First-principles data

Compound; Symmetry; Case; Method; Remark; Result; experiment
GaMgCa₆; No. 139; V_Mg×, 32 atoms per supercell; hybrid DFT (HSE06); -; density of states within about 0.4 eV of the Fermi level 0.688 states/eV per atom; -
Co₅Hf; No. 216; V_Co× (16-fold site), 24 atoms per supercell; hybrid DFT (HSE06); -; density of states within about 0.4 eV of the Fermi level 0.333 states/eV per atom; -
V₃TiO₆; No. 146; -; DFT (PBEsol); -; "density of states within about 0.4 eV of the Fermi level 0.562 states/eV per atom; spin polarisation near the Fermi level 41.09 %; largest spin moment on one atom 1.116 μB"; -
In₅PdSc; No. 123; Ta_Sc, 1 out of 4; DFT (LDA); -; density of states within about 0.4 eV of the Fermi level 0.474 states/eV per atom; -
rock salt hafnium(IV) carbide; -; F_C, 12.5% F doping; DFT (PBEsol); -; density of states within about 0.4 eV of the Fermi level 0.235 states/eV per atom; -
Ti2CO; P4/mmm; -; LAK; -; "density of states within about 0.4 eV of the Fermi level 0.459 states/eV per atom; energy of mixing from TiC and TiO in the Fm-3m structure -137.4 meV/atom"; -
RuZr₆TeSe; No. 174; -; DFT (PBEsol); -; "density of states within about 0.4 eV of the Fermi level 0.806 states/eV per atom; shear modulus (Hill average) 58.26 GPa; Young's modulus (Hill average) 151.9 GPa; highest zone-centre vibration of the computed cell 230.9 cm⁻¹; energy of mixing from Zr6RuTe2 and Zr6RuSe2 in the P-62m structure -1.011 meV/atom; Poisson's ratio (Hill average) 0.304"; -
Sc2InAlC; P4/mmm; Zn substituting for In, 25% Zn; WC; -; density of states within about 0.4 eV of the Fermi level 0.360 states/eV per atom; -
vanadyl molybdate (VMoO₅); No. 85; -; DFT (PBEsol); -; "density of states within about 0.4 eV of the Fermi level 0.289 states/eV per atom; spin polarisation near the Fermi level 11.08 %; largest spin moment on one atom 0.180 μB"; ordered moment = 0.41 μB (for V, 2 K, neutron powder diffraction)
ZnPt₆W; No. 123; V_Zn×, 32 atoms per supercell; DFT (PBEsol); -; density of states within about 0.4 eV of the Fermi level 0.603 states/eV per atom; -
Pt₂WGe₃; No. 26; Pt_Ge× (next to 2 Pt and 4 W), 24 atoms per supercell; hybrid DFT (HSE06); -; density of states within about 0.4 eV of the Fermi level 0.291 states/eV per atom; -
Sc₅NO₅; No. 12; -; hybrid DFT (HSE06); -; density of states within about 0.4 eV of the Fermi level 0.206 states/eV per atom; -
SnInAu; No. 8; V_Au× (site 1 of 4), 36 atoms per supercell; HISS; -; density of states within about 0.4 eV of the Fermi level 0.333 states/eV per atom; -
Cr₅Ta₃N₄; No. 99; -; DFT (r2SCAN); doubtful; "density of states within about 0.4 eV of the Fermi level 0.327 states/eV per atom; spin polarisation near the Fermi level -7.50 %; largest spin moment on one atom 2.500 μB"; -
SrRh6As4; P-6m2; neutral C interstitial, 33-atom cell; hybrid DFT (HSE06); -; density of states within about 0.4 eV of the Fermi level 0.353 states/eV per atom; -
ZnCu₄Ca₂Si₃; No. 115; V_Si× (4-fold site), 30 atoms per supercell; DFT (LDA); -; density of states within about 0.4 eV of the Fermi level 0.429 states/eV per atom; -
AgPdZr; No. 194; -; DFT (PBEsol); -; density of states within about 0.4 eV of the Fermi level 0.685 states/eV per atom; -
Sc₄AsSb₃; No. 65; Hᵢ×, 32 atoms per supercell; DFT (PBEsol); doubtful: the average over energy may be far from the value at the Fermi level itself, and can even change the other way; density of states within about 0.4 eV of the Fermi level 0.243 states/eV per atom; -
RhPt3Al4; R3; Pd substituting for Pt, 1 in 12; DFT (PBEsol); -; density of states within about 0.4 eV of the Fermi level 0.412 states/eV per atom; -
Pt₅Cr; No. 38; Mn_Cr, 1 out of 6; DFT (r2SCAN); -; "density of states within about 0.4 eV of the Fermi level 1.211 states/eV per atom; spin polarisation near the Fermi level -6.73 %; net spin moment of the cell 3.429 μB; largest spin moment on one atom 4.189 μB"; -
InZnHf₄N₂; No. 187; In_Zn×, 32 atoms per supercell; hybrid DFT (HSE06); -; density of states within about 0.4 eV of the Fermi level 0.265 states/eV per atom; -
GaTi₂N MAX phase; -; -; DFT (PBEsol); -; density of states within about 0.4 eV of the Fermi level 0.426 states/eV per atom; -
BiTi₇; No. 139; V_Ti× (next to 4 Bi and 8 Ti), 32 atoms per supercell; DFT (PBEsol); -; density of states within about 0.4 eV of the Fermi level 1.317 states/eV per atom; -
Cu₅Ag₂Ni; No. 160; Li_Cu (site 2 of 5), 5% Li doping; DFT (PBEsol); -; "density of states within about 0.4 eV of the Fermi level 0.461 states/eV per atom; spin polarisation near the Fermi level -4.62 %; largest spin moment on one atom 0.092 μB"; -
Mg2RhIn3; Pmma; neutral Mg-on-In antisite (8-fold site), 24-atom cell; DFT (PBEsol); -; density of states within about 0.4 eV of the Fermi level 0.384 states/eV per atom; -
Cu₂Ni₇La₃; No. 12; Ag_Ni (6-fold site), 1 out of 21; HISS; -; density of states within about 0.4 eV of the Fermi level 0.405 states/eV per atom; -
NiPdRu₂Si₄; No. 6; -; GAM; -; density of states within about 0.4 eV of the Fermi level 0.333 states/eV per atom; -
Au₂Ta; No. 65; -; DFT (r2SCAN); -; "density of states within about 0.4 eV of the Fermi level 0.333 states/eV per atom; shear modulus (Hill average) 66.66 GPa; Young's modulus (Hill average) 180.7 GPa; Poisson's ratio (Hill average) 0.355; longitudinal speed of sound in a polycrystal 3.998 km/s; transverse speed of sound in a polycrystal 1.894 km/s"; -
hexagonal close-packed elemental ruthenium; -; Au_Ru, 1 out of 36; BLYP; -; density of states within about 0.4 eV of the Fermi level 0.827 states/eV per atom; -
VMoS₂Se₂; No. 6; S_Mo× (next to 4 S and 2 Se), 24 atoms per supercell; DFT (r2SCAN); -; "density of states within about 0.4 eV of the Fermi level 0.275 states/eV per atom; spin polarisation near the Fermi level -25.34 %; net spin moment of the cell 3.918 μB; largest spin moment on one atom 1.001 μB"; -
B2 VRu; Pm-3m; K substituting for V, 1 in 16; DFT (r2SCAN); -; density of states within about 0.4 eV of the Fermi level 1.231 states/eV per atom; -
SnCuZr; No. 186; -; vdW-DF3-opt2; -; density of states within about 0.4 eV of the Fermi level 0.430 states/eV per atom; -